Simulation summary

We ran PET-OMat-S (machine-learned potential) on Ni6Ge2Si [P-6] (remark: without LO-TO splitting) and found that its highest optical phonon frequency at Γ is 378 cm⁻¹.
We ran PET-OMAD-S+D3(BJ) (machine-learned potential) on O1-NiO2 [P-3m1] (+1.5% biaxial strain in the (0001) plane, other dimensions held) (remark: without LO-TO splitting) and found that its highest optical phonon frequency at Γ is 626 cm⁻¹.
We ran SevenNet-l3i5 (machine-learned potential) on InCuTe2 [R-3m, #166] (remark: without LO-TO splitting) and found that its highest optical phonon frequency at Γ is 120 cm⁻¹.
When GaSb (F-43m) is measured, the highest zone-centre phonon is 226 cm⁻¹ (by Raman scattering, on a bulk sample). When zinc-blende GaSb [F-43m] is calculated with PBE (remark: without LO-TO splitting), the highest optical phonon frequency at Γ is 210 cm⁻¹.
When ScLiSTe [Pmm2, #25] (biaxially strained by -3% in the (001) plane, cell otherwise fixed) is calculated with PET-OMat-S (machine-learned potential) (remark: without LO-TO splitting), the highest optical phonon frequency at Γ is 432 cm⁻¹.
We ran SevenNet-0 (machine-learned potential) on Sc2InAlO6 [R3] (remark: without LO-TO splitting) and found that its highest optical phonon frequency at Γ is 633 cm⁻¹.
In the lab, WS2 (P63/mmc) shows a highest zone-centre phonon of 438 cm⁻¹ (at 300 K, by infrared reflectance, on a pressed pellet). We ran rVV10 on 2H-WS2 (biaxially strained by -1.5% in the (0001) plane) (remark: without LO-TO splitting) and found that its highest optical phonon frequency at Γ is 425 cm⁻¹.
We ran PBE on Co2FeCd [Fm-3m] (remark: without LO-TO splitting) and found that its highest optical phonon frequency at Γ is 234 cm⁻¹.
When CdSiNSb [P3m1, #156] (-0.75% axial strain in the [1-100] direction) is calculated with PBE (remark: without LO-TO splitting), the highest optical phonon frequency at Γ is 836 cm⁻¹.
Experimentally, ZnS (F-43m) has a highest zone-centre phonon of 278 cm⁻¹ (at 16 K, by Raman scattering). When zinc-blende ZnS is calculated with PBE+D3(BJ) (remark: without LO-TO splitting), the highest optical phonon frequency at Γ is 279 cm⁻¹.
We ran r2SCAN on BiMg [P-6m2, #187] (biaxially strained by -1% in the (0001) plane) (remark: doubtful: it relaxed to a cell whose proportions differ from the given one's by over 8%; without LO-TO splitting) and found that its highest optical phonon frequency at Γ is 193 cm⁻¹.
We ran SevenNet-0 (machine-learned potential) on Al2In4PSb5 [P3m1, #156] (remark: without LO-TO splitting) and found that its highest optical phonon frequency at Γ is 309 cm⁻¹.